DFT results

Q: What does PET-OMAD-S (machine-learned potential) give for Ti8C5 in R-3m, No. 166 (+0.5% (0001) biaxial strain)?
A: The volume is 12 Å³ per atom.

Q: What does MACE-MPA-0+D3(BJ) (machine-learned potential) give for ordered Hf0.5Zr0.5Cl4 in P2, No. 3?
A: The volume is 28 Å³ per atom.

Task: estimate the PBEsol result for InCuO in Cmme, No. 67.
Answer: volume 17 Å³ per atom

Task: estimate the PBE result for Co5Pd3Pb2Ge2 in Pmm2, No. 25 (at 4.5 GPa).
Answer: volume 14 Å³ per atom

Task: estimate the CHGNet 0.3.0 (machine-learned potential) result for pyrochlore La2Ti2O7 in Fd-3m (+0.5% uniaxial strain along [110]).
Answer: volume 13 Å³ per atom
Experiment gives unstrained La2Ti2O7 (P21) a volume of 12.65 Å³/atom (diffraction).

Q: What does PET-MAD-S 1.6 (machine-learned potential) give for GaAl2BP4 in P3m1?
A: The volume is 18 Å³ per atom.

Q: What does PBEsol give for CrZrCN in Cm, No. 8?
A: The volume is 10 Å³ per atom.

Q: What does PET-OMat-S (machine-learned potential) give for GeSiO4 in I-4 (-1.2% biaxial strain in the (110) plane)?
A: The volume is 16 Å³ per atom.